DFT results

At the r2SCAN+rVV10 level, Hf<sub>2</sub>S in P6<sub>3</sub>/mmc shows an enthalpy of formation of -1.20 eV per atom.
According to r2SCAN+U, Li<sub>13</sub>Co<sub>6</sub>FeO<sub>20</sub> in Cm has a volume of 8.0 Å^3/atom.
At the r2SCAN meta-GGA level, GeSi<sub>2</sub>O<sub>6</sub> in C2/c shows an enthalpy of formation of -2.58 eV per atom.
At the DFT (PBE) level, TiV<sub>2</sub>Mo in Fm-3m shows an enthalpy of formation of -0.01 eV per atom.
At the r2SCAN meta-GGA level, CaCoGa<sub>5</sub> in P4/mmm shows a compression modulus of 78 GPa.
According to r2SCAN meta-GGA, Cs<sub>2</sub>NaLiF<sub>4</sub> in C2 has a ρ<sub>calc</sub> of 3.89 g/cc, a ΔE vs. competing phases of 89 meV/atom and a cohesive energy (E<sub>coh</sub>) of 3.81 eV per atom.
According to r2SCAN meta-GGA, Mn<sub>5</sub>CoGa<sub>2</sub> in Pmm2 has a volume of 13.8 Å^3/atom.
At the r2SCAN+U level, GaAl<sub>2</sub>CrO<sub>6</sub> in R3 shows a magnetization M of 0.00 μB/atom.
At the r2SCAN meta-GGA level, KSbS2 in C2/c shows a high-frequency dielectric constant ε<sub>∞</sub> (r2SCAN) of 5.32.
At the r2SCAN meta-GGA level, MnPdTe2 in P-3m1 shows a volume of 22.6 Å^3/atom.
According to r2SCAN+U, MnFe2TcO6 in R3 has a maximum on-site magnetic moment of 4.19 Bohr magnetons and a J<sub>s</sub> of 1.92 T.
At the r2SCAN meta-GGA level, AgCuS in Pnma shows a volume of 17.8 Å^3/atom. In the lab, AgCuS (Pmc21) shows a volume of 17.58 Å³/atom (13 K, diffraction).